{"formula": "LiHgAl3Si3O12", "sg": "P-1", "xc": "r2SCAN meta-GGA", "energy of formation [eV/atom]": -2.79}
{"formula": "CuBe", "sg": "P2_13, No. 198", "measured": "CuBe (Pm-3m): volume = 9.82 Å³/atom (diffraction)", "xc": "r2SCAN meta-GGA", "volume [Å³/atom]": 9.8}
{"formula": "(001) Ca4Sn3Te7 surface", "sg": "I4/mmm, No. 139", "xc": "r2SCAN+rVV10", "surface energy [J/m2]": 0.34}
{"formula": "magnesium orthogermanate", "sg": "P4_122, No. 91", "case": "neutral oxygen vacancy", "xc": "r2SCAN with the RPA's correction", "energy of a vacancy of O with the RPA's correction [eV]": 5.97}
{"formula": "Ta15SnGeC14", "sg": "P2_1/m, No. 11", "xc": "r2SCAN meta-GGA", "elongation of the equilibrium shape": 1.17, "flatness of the equilibrium shape": 14.45, "share of the equilibrium shape on its main form of face [%]": 89, "mean surface energy of the equilibrium shape [J/m²]": 0.39, "sphericity of the equilibrium shape": 0.34}
{"formula": "rosiaite-type nickel antimonate", "sg": "P-31m, No. 162", "xc": "r2SCAN+U", "net moment [μB/atom]": 0.00}
{"formula": "Cs4BeGa3Ti3O12(AsO4)", "sg": "P1", "xc": "HSE06 hybrid DFT", "net moment [μB/atom]": 0.00}
{"formula": "MgZnBe2Te4", "sg": "Pc, No. 7", "case": "carriers: holes", "xc": "HSE06 with spin-orbit coupling where it matters, at 300 K", "density-of-states mass of the holes in HSE06 [mₑ]": 0.50}
{"formula": "Tl2W2O7", "sg": "P2_1/c, No. 14", "xc": "r2SCAN meta-GGA", "density [g/cm³]": 8.71, "energy above competing phases [meV/atom]": -20, "cohesive energy [eV/atom]": 5.63}
{"formula": "KSc21B24Sb6N6", "sg": "P-62m, No. 189", "xc": "GGA-PBEsol", "net moment [μB/atom]": 0.00}
{"formula": "RbTa16Si4Te16", "sg": "P4/m", "xc": "r2SCAN+rVV10", "volume [Å³/atom]": 28.0}
{"formula": "(101) MnFe3N4 surface", "sg": "P-4m2, No. 115", "xc": "r2SCAN meta-GGA", "surface energy [J/m2]": 1.52}
{"formula": "iron(III) oxide", "sg": "C2/m, No. 12", "measured": "Fe2O3 (R-3c): volume = 10.06 Å³/atom (diffraction)", "xc": "HSE06 hybrid DFT", "volume [Å³/atom]": 13.8}
{"formula": "ScTaFe4", "sg": "P-6m2", "case": "(11-21) surface", "xc": "r2SCAN meta-GGA", "surface energy [J/m2]": 2.57}
{"formula": "ReSbSiO8", "sg": "C222_1, No. 20", "xc": "HSE06 hybrid DFT", "computed least direct gap [eV]": 4.04, "computed band gap with spin-orbit coupling [eV]": 4.04}
{"formula": "SbP6", "sg": "C2/m", "xc": "r2SCAN+rVV10", "volume [Å³/atom]": 21.6}
{"formula": "(001) Nb2AlSiAs2 surface", "sg": "P-4m2, No. 115", "xc": "r2SCAN meta-GGA", "surface energy [J/m2]": 0.86}
{"formula": "Ca16BiSi7O31F", "sg": "Cm, No. 8", "xc": "PBE0", "energy of formation [eV/atom]": -3.09}
{"formula": "Li2NiO3", "sg": "C2/m, No. 12", "case": "neutral oxygen vacancy, O-rich", "xc": "r2SCAN+U", "defect formation energy [eV]": 1.71}
{"formula": "CdZnIn4Se4S4", "sg": "P-4", "xc": "r2SCAN+rVV10", "energy of formation [eV/atom]": -0.75}
{"formula": "ZrAl12", "sg": "R-3", "xc": "r2SCAN meta-GGA", "bulk modulus [GPa]": 94}
{"formula": "Zn7Ge(SH)8Cl8", "sg": "P1, No. 1", "xc": "r2SCAN meta-GGA", "volume [Å³/atom]": 21.1}
{"formula": "La15Cu16GaO48", "sg": "Cm, No. 8", "xc": "r2SCAN+U", "volume [Å³/atom]": 11.6}
{"formula": "(102) BeGa2SiN4 surface", "sg": "I-42m, No. 121", "xc": "r2SCAN meta-GGA", "ionization energy [eV]": 5.51}